1. VS in P-6m2, on the lattice of NbS: r2SCAN-L theoretical Eg 0.00 eV
2. Pt₃S₄Se₂ in C2/m, monoclinic: rVV10 (remark: doubtful: the gap is so narrow that the bands may be crossed or inverted) theoretical Eg 0.03 eV
3. YAsTe in P4/nmm, tetragonal, cell parameters taken from ScAsTe: AM05 theoretical Eg 0.00 eV
4. InGaBr₆ in C2, monoclinic: HSE06+D3(BJ) theoretical Eg 3.65 eV
5. LaAu2Pb2 in I4/mmm: HSEsol theoretical Eg 0.00 eV
6. CuAu-ordered GaAlAs2 in P-4m2, at 2 GPa: HSE06@PBE theoretical Eg 1.88 eV
7. InAlSe₃ in R3c, rhombohedral: hybrid DFT (HSE06) theoretical Eg 0.98 eV
8. Sc2Ni2Ge in Immm, +1% biaxial strain in the (010) plane: DFT-PBEsol theoretical Eg 0.00 eV
9. MgI2 in P63mc: rev-vdW-DF2 theoretical Eg 3.28 eV
10. AlPt2Ga in I4/mmm: HISS theoretical Eg 0.00 eV
11. tetragonal perovskite strontium hafnate, biaxial ε∥ = +1%, (001) plane: DD-RSH-CAM theoretical Eg 6.93 eV; vs observed: unstrained SrHfO3 (cubic perovskite, Pm-3m): band gap 6.1 eV
12. Mg₂IrCuN₂ in Pmmm, orthorhombic: hybrid DFT (HSE06) theoretical Eg 0.00 eV
13. Cs₃RbAu₂Bi₂ in Pm, monoclinic: hybrid DFT (HSE06) theoretical Eg 1.25 eV
14. VCrW in I4mm, tetragonal: r2SCAN+rVV10 theoretical Eg 0.00 eV
15. AlB2P3 in P3m1, +1.5% uniaxial strain along [0001], other dimensions held: OFR2 theoretical Eg 0.26 eV
16. PdIn in Pnma: WC theoretical Eg 0.00 eV; vs observed: PdIn (B2, Pm-3m): band gap 0 eV (a metal, no gap)
17. Cu₂TiSe₃ in C2/m, monoclinic: DFT (r2SCAN) theoretical Eg 0.34 eV
18. HfW₂TiO₈ in Imm2, orthorhombic, cell parameters taken from HfZr₂TiO₈: TASK theoretical Eg 0.00 eV
19. Zr₂NiAg in Fm-3m, cubic: DFT (r2SCAN) theoretical Eg 0.00 eV
20. Au₂AgSn in Pm, monoclinic, cell parameters taken from Au₂InSn: HSEsol theoretical Eg 0.00 eV
21. Sn4Se3S5 in Cm: HSE06+D3(BJ) theoretical Eg 1.69 eV; vs observed: SnS1.25Se0.75 (alloy, P-3m1): optical gap 1.71 eV (300 K, piezoreflectance)
22. MgCu₂In₂S₅ in Cm, monoclinic, biaxial ε∥ = +4.5%, (010) plane: HSE03 theoretical Eg 0.78 eV
23. CsZnBiF₆ in P312, trigonal: DFT (r2SCAN) theoretical Eg 4.97 eV
24. InTaO4 in Cmmm, +4.5% biaxial strain in the (001) plane: revTPSS theoretical Eg 2.17 eV
25. CuAlSe2 in P42/m: GW (G0W0@r2SCAN) theoretical Eg 3.52 eV; vs observed: CuAlSe2 (I-42d): band gap 2.67 eV (295 K)
26. Hf₂ZrVN₄ in P3m1, trigonal, cell parameters taken from Hf₂ZrTaN₄: hybrid DFT (HSE06) theoretical Eg 0.00 eV
27. GdSnS in P4/nmm, tetragonal: hybrid DFT (HSE06) theoretical Eg 0.00 eV
28. NiAs-type titanium monosulfide, shear strain of +4.5% between the [11-20] and [1-100] directions: hybrid DFT (HSE06) theoretical Eg 0.00 eV
29. Cu₂HgSiSeS₂Te in Cm, monoclinic, -1.5% [100] uniaxial strain: GLLB-SC theoretical Eg 1.04 eV
30. MgCdCo2O4 in R3m: hybrid DFT (HSE06) (remark: not the ground state; doubtful) theoretical Eg 1.37 eV
31. Zr₃ScCd₄ in I4mm, tetragonal, cell parameters taken from Zr₃ScAu₄: HISS+SOC theoretical Eg 0.00 eV
32. CsH in R3m: M06-2X theoretical Eg 5.10 eV; vs observed: CsH (Fm-3m): band gap 4.4 eV (at zero pressure)